First-principles data

intermetallic TiCo2Sn (#123), under biaxial strain of +1% in the (001) plane, other dimensions fixed | mBEEF | density of states within about 0.2 eV of the Fermi level: 0.238 states/eV per atom | mean Fermi velocity: 5.046 10⁵ m/s | spin polarisation near the Fermi level: 48.82 % | largest spin moment on one atom: 1.323 μB; vs observed: unstrained TiCo2Sn (Fm-3m): ordered moment 1.03 μB (for Co, Moment per Co)
Ru2CoAl (P4/mmm) | DFT (r2SCAN) | density of states within about 0.2 eV of the Fermi level: 0.757 states/eV per atom | mean Fermi velocity: 3.632 10⁵ m/s | spin polarisation near the Fermi level: -1.32 % | shear modulus (Hill average): 121.3 GPa | Young's modulus (Hill average): 309.4 GPa | elastic constant C11: 405.9 GPa
Ru2Ge (ruthenium germanide) (#194) | DFT (PBEsol) | density of states within about 0.2 eV of the Fermi level: 1.334 states/eV per atom | spin polarisation near the Fermi level: -34.65 % | largest spin moment on one atom: 0.577 μB
TaN (tantalum nitride) (#189), [1-100], [11-20] shear strain component = +2.4% | SCAN | density of states within about 0.2 eV of the Fermi level: 0.092 states/eV per atom
intermetallic Nb3W4Mo (#123), -2% [110] uniaxial strain | DFT (r2SCAN) | density of states within about 0.2 eV of the Fermi level: 0.456 states/eV per atom | energy relative to the unstrained cell: 5.221 meV/atom | uniaxial stress, positive in tension: -5.025 GPa
SrSc2FeO6 (strontium scandium iron oxide) (#148) | DFT (r2SCAN) (remark: doubtful) | density of states within about 0.2 eV of the Fermi level: 0.511 states/eV per atom | spin polarisation near the Fermi level: 100 %
intermetallic Sc2TaCo (#44) | DFT (PBEsol) | density of states within about 0.2 eV of the Fermi level: 0.926 states/eV per atom | mean Fermi velocity: 2.541 10⁵ m/s | shear modulus (Hill average): 56.27 GPa | Young's modulus (Hill average): 143.0 GPa | Poisson's ratio (Hill average): 0.271 | longitudinal speed of sound in a polycrystal: 4.797 km/s
Ti4CdSb (titanium cadmium antimonide) (#187) | DFT (r2SCAN) | density of states within about 0.2 eV of the Fermi level: 0.964 states/eV per atom
TiS (titanium sulfide) (#194) | DFT-LDA | density of states within about 0.2 eV of the Fermi level: 0.575 states/eV per atom | mean Fermi velocity: 2.785 10⁵ m/s | shear modulus (Hill average): 109.7 GPa | Young's modulus (Hill average): 269.8 GPa | elastic constant C11: 240.1 GPa | elastic constant C12: 105.9 GPa
intermetallic Mo3Ru2Ni (#187) | WC | density of states within about 0.2 eV of the Fermi level: 0.879 states/eV per atom
VSnS2Se2 (#164) | r²SCAN+rVV10 | density of states within about 0.2 eV of the Fermi level: 0.279 states/eV per atom | spin polarisation near the Fermi level: 85.11 % | largest spin moment on one atom: 1.384 μB
L12 Pt3Ga (Pm-3m), +2.25% shear strain between [110] and [001] | DFT-LDA | density of states within about 0.2 eV of the Fermi level: 0.643 states/eV per atom | mean Fermi velocity: 3.512 10⁵ m/s | energy relative to the unstrained cell: 2.764 meV/atom | shear stress: 2.622 GPa